Compound  Symmetry  System  Theory  Result  observed
Mn2Pt5Co  P3m1, no. 156  (0001)-plane biaxial strain: +1.5%  r2SCAN  density of electronic states g(E) within roughly 0.2 eV on either side of the Fermi level 0.651 states/eV per atom; spin polarization ratio near the Fermi energy 11.94 %; maximum site-projected spin moment 4.007 μ_B  -
TaZn8  I4/mmm, no. 139  at the lattice parameters of TaAu8  TM  density of electronic states g(E) within roughly 0.2 eV on either side of the Fermi level 0.346 states/eV per atom  -
Pt6SiSb  P4/mmm, no. 123  -  BLYP  density of electronic states g(E) within roughly 0.2 eV on either side of the Fermi level 0.692 states/eV per atom  -
NbCu2  I4/mmm, no. 139  -  HSE06  density of electronic states g(E) within roughly 0.2 eV on either side of the Fermi level 0.589 states/eV per atom; mean Fermi velocity ⟨vF⟩ 6.402 10⁵ m/s; G_VRH 42.24 GPa; Hill Young's modulus EH 115.8 GPa; elastic tensor component C11 202.6 GPa; elastic tensor component C12 135.9 GPa  -
A15 V3Si  Pm-3n  +0.75% uniaxial strain along [111]  r2SCAN  density of electronic states g(E) within roughly 0.2 eV on either side of the Fermi level 1.430 states/eV per atom; E_strain 0.280 meV atom⁻¹; σ (uniaxial, tension positive) 1.214 GPa  -
L12 FePd3  Pm-3m  -2.4% uniaxial strain along [110]  HSE06  density of electronic states g(E) within roughly 0.2 eV on either side of the Fermi level 0.324 states/eV per atom; spin polarization ratio near the Fermi energy -51.79 %; maximum site-projected spin moment 3.852 μ_B; E_strain 5.054 meV atom⁻¹; σ (uniaxial, tension positive) -5.226 GPa  unstrained FePd3 (ordered AuCu3 type, Pm-3m): ordered moment = 2.73 μB (for Fe)
Ta3WC4  Pm-3m, no. 221  -  TM  density of electronic states g(E) within roughly 0.2 eV on either side of the Fermi level 0.344 states/eV per atom  -
HfNi4Zn  F-43m, no. 216  -  PBEsol  density of electronic states g(E) within roughly 0.2 eV on either side of the Fermi level 0.681 states/eV per atom  -
SrPdSe  I41md  -  PBEsol  density of electronic states g(E) within roughly 0.2 eV on either side of the Fermi level 0.076 states/eV per atom  -
CsGeO  I4/mmm, no. 139  -  r2SCAN  density of electronic states g(E) within roughly 0.2 eV on either side of the Fermi level 0.231 states/eV per atom  -
WTaPd4  P4/mmm, no. 123  -  PBEsol+SOC  density of electronic states g(E) within roughly 0.2 eV on either side of the Fermi level 0.762 states/eV per atom  -
NiAgSn2  P21/m  -4.5% uniaxial strain along [010]  HSE12  density of electronic states g(E) within roughly 0.2 eV on either side of the Fermi level 0.255 states/eV per atom  -
orthorhombic IrSi  -  -  SCAN  density of electronic states g(E) within roughly 0.2 eV on either side of the Fermi level 0.407 states/eV per atom  -
NiAu2CuIn2  P3m1, no. 156  -  r2SCAN  density of electronic states g(E) within roughly 0.2 eV on either side of the Fermi level 0.294 states/eV per atom  -
Pd2Si  Fm-3m, no. 225  -  LDA  density of electronic states g(E) within roughly 0.2 eV on either side of the Fermi level 0.587 states/eV per atom; mean Fermi velocity ⟨vF⟩ 5.578 10⁵ m/s  -
MgHfPtZn  P4_2/mmc, no. 131  (001)-plane biaxial strain: +2.4%  mBEEF  density of electronic states g(E) within roughly 0.2 eV on either side of the Fermi level 0.437 states/eV per atom; E_strain 4.022 meV atom⁻¹; average in-plane normal stress (+ tensile, − compressive) 1.176 GPa  -